Simulation summary

BaZnBi2 (I4/mmm) by r2SCAN+rVV10 → shear modulus 23 GPa, Young's modulus 57 GPa
Hg2ZnS3 (mercury zinc sulfide) (#36), temperature: 300 by Boltzmann equation in the hybrid HSE06 → mean lattice thermal conductivity at 300 K by the Boltzmann equation in HSE06 1.44 W/(m K), mean width of the phonons, as a share of their frequency, at 300 K by the Boltzmann equation in HSE06 3.34 %, share of the lattice thermal conductivity that is tunnelling between modes at 300 K by the Boltzmann equation in HSE06 7.58 %
SrBi2Te4 (strontium bismuth telluride) (#166) by AMSET without the carriers' screening of phonons (r2SCAN's bands fitted to HSE06's, with spin-orbit coupling) → share of polar phonons in the pure crystal's scattering of electrons at 600 K 96 %, ratio of the best axis's peak power factor with electrons at 600 K by AMSET to the worst axis's at that doping 14.5, peak power factor with electrons at 600 K by AMSET along the best axis 5.2 μW/(cm K²), conductivity with 10¹⁹ electrons per cm³ at 600 K by AMSET 176 S/cm, mobility with 10¹⁹ electrons per cm³ at 600 K by AMSET 91 cm²/(V s)
intermetallic SrIn2 (#194) by optB86b-vdW → density 6.01 g/cm³, energy above competing phases -81 meV/atom, states at Fermi level 0.16 per eV per atom
chalcopyrite TlCuS2 (#122) by r2SCAN+rVV10 → bulk modulus 68 GPa
(0 1 0) intermetallic Ca2Pd2Sn surface (#15) by DFT (r2SCAN) → work function 3.5 eV
La2Sn5 (Cmmm) by r2SCAN+rVV10 → energy of formation -0.7 eV per atom
Ga4SnSb2Te (I-42m) by AMSET without the carriers' screening of phonons (r2SCAN's bands fitted to HSE06's, with spin-orbit coupling) → rate at which polar phonons scatter electrons in the pure crystal at 600 K 8.4 per ps
MgFeVMo3O14 (#4) by r2SCAN+U → shear modulus 27 GPa, Young's modulus 71 GPa
Ta2NbC3 (tantalum niobium carbide) (#71) by the Boltzmann equation for a metal (on r2SCAN's electron-phonon coupling, with PBEsol's spin-orbit correction) → mean free path of electrons at 300 K in r2SCAN, with any correction for spin-orbit coupling 3.7 nm, phonon-limited resistivity at 300 K in r2SCAN, with any correction for spin-orbit coupling 22.43 μΩ cm, resistivity at 300 K of a square wire 8 nm wide in r2SCAN, with any correction for spin-orbit coupling 25.4 μΩ cm, Drude lifetime of the electrons at 300 K 3.93 fs, ratio of the highest to the lowest resistivity by direction in r2SCAN, with any correction for spin-orbit coupling 1.17, phonon-limited resistivity at 300 K along the best direction in r2SCAN, with any correction for spin-orbit coupling 20.71 μΩ cm
CuGa3P2Se2 (#115) by MPB, on r2SCAN with the gap of HSE06 → least pitch of two waveguides at 1550 nm 1265 nm
tetragonal zinc orthotitanate by DFT (r2SCAN) → bulk modulus 179 GPa [lab value: Zn2TiO4 (alloy, Fd-3m): bulk modulus = 162 GPa (synchrotron XRD in a diamond-anvil cell)]
V3B2 (vanadium boride) (#127) by DFT (r2SCAN) → depth of absorption at 30.4 nm by TDDFT 21.0 nm, depth of absorption at 58.4 nm by TDDFT 6.9 nm, reflectance at 30.4 nm by TDDFT 0.33 %, reflectance at 58.4 nm by TDDFT 35.6 %
ZrMoGe (zirconium molybdenum germanide) (#62) by DFT (r2SCAN) → shear modulus 97 GPa, Young's modulus 246 GPa
CaGd2O4 (Pnma) by derived from displacements and Berry phases for the dielectric response (r2SCAN) → mean frequency of the polar vibrations 134 cm⁻¹
SnSi3O8 (#154) by DFT (r2SCAN) → volume 14 Å³ per atom
Sc3AlB4 (scandium aluminum boride) (#47) by DFT (PBEsol) → net moment 0.0 μB per atom
MgHgTe2 (magnesium mercury telluride) (#160), temperature: 900, carriers: electrons, doping: 19 by DFT (r2SCAN) → ratio of the best axis's peak power factor with electrons at 900 K by AMSET to the worst axis's at that doping 2.3, peak figure of merit with electrons at 900 K for an assumed lattice 0.25, electrons' deformation potential 4.1 eV, electronic permittivity, as AMSET was given it 8.5, static permittivity, as AMSET was given it 13.7
Ca3CdTe4 (calcium cadmium telluride) (#215) by r2SCAN+rVV10 → static permittivity 7
intermetallic Ca4CdTl3 (#139) by the bands' velocities (r2SCAN, with PBEsol's spin-orbit correction) → plasma energy in r2SCAN, with any correction for spin-orbit coupling 4.62 eV
HfMoC2 (hafnium molybdenum carbide) (#194), (10-13) slab by DFT (r2SCAN) → surface energy 2.8 J/m²
cesium hexabromostannate (#225) by perturbation theory (r2SCAN) → electronic permittivity, as AMSET was given it 3.2
Ti3GaC (titanium gallium carbide) (#63), (0 1 0) slab by DFT (r2SCAN) → work function 4.1 eV
In4GeSb2Te (#121) by r2SCAN+rVV10 → volume 34 Å³ per atom
Mg4ZnSe5 (magnesium zinc selenide) (#82), temperature: 300 by Boltzmann equation in r2SCAN+rVV10 → mean lattice thermal conductivity at 300 K by the Boltzmann equation in r2SCAN 14.36 W/(m K), lattice thermal conductivity in its worst direction at 300 K by the Boltzmann equation in r2SCAN 13.58 W/(m K), ratio of the best direction's lattice thermal conductivity to the worst's at 300 K by the Boltzmann equation in r2SCAN 1.09, mean width of the phonons, as a share of their frequency, at 300 K by the Boltzmann equation in r2SCAN 0.79 %, share of the lattice thermal conductivity that is tunnelling between modes at 300 K by the Boltzmann equation in r2SCAN 0.73 %
YMoN2 (yttrium molybdenum nitride) (#2) by DFT (r2SCAN) → hole mass in the heaviest direction 2.04 mₑ, holes' distance to the next band at their edge 0.57 eV, holes' least distance to the next band, among the states near their edge 0.36 eV, distance from the holes' edge to the other spin's 0.00 eV
Sr2SiS4 (#4), temperature: 600, bands: hse06, carriers: holes, doping: 19 by AMSET without the carriers' screening of phonons (r2SCAN's bands fitted to HSE06's, with spin-orbit coupling) → mobility of holes at 600 K by AMSET 1 cm²/(V s), mobility of holes at 600 K by AMSET along the second-best axis 0.0 cm²/(V s), share of polar phonons in the pure crystal's scattering of holes at 600 K 97 %, rate at which polar phonons scatter holes in the pure crystal at 600 K 1050.4 per ps, mobility with 10¹⁹ holes per cm³ at 600 K by AMSET 1 cm²/(V s), conductivity with 10¹⁹ holes per cm³ at 600 K by AMSET 2 S/cm
hexagonal WSi2 (P6222), (10-11) surface by DFT (r2SCAN) (remark: may be polar) → surface energy 2.0 J/m²
sodium tellurite (#14) by Meep, on r2SCAN with the gap of HSE06 → efficiency of a flat lens's zone at 532 nm 19.9 %
intermetallic Nd4Pd3Ga (#25) by DFT (r2SCAN) → volume 25 Å³ per atom
(2 3 1) intermetallic FePt4 surface (#87) by DFT (r2SCAN) → surface energy 1.8 J/m²
Ruddlesden–Popper bilayer strontium ruthenate (#139) by r2SCAN, from the Fermi surface → mean plasma frequency 2.82 eV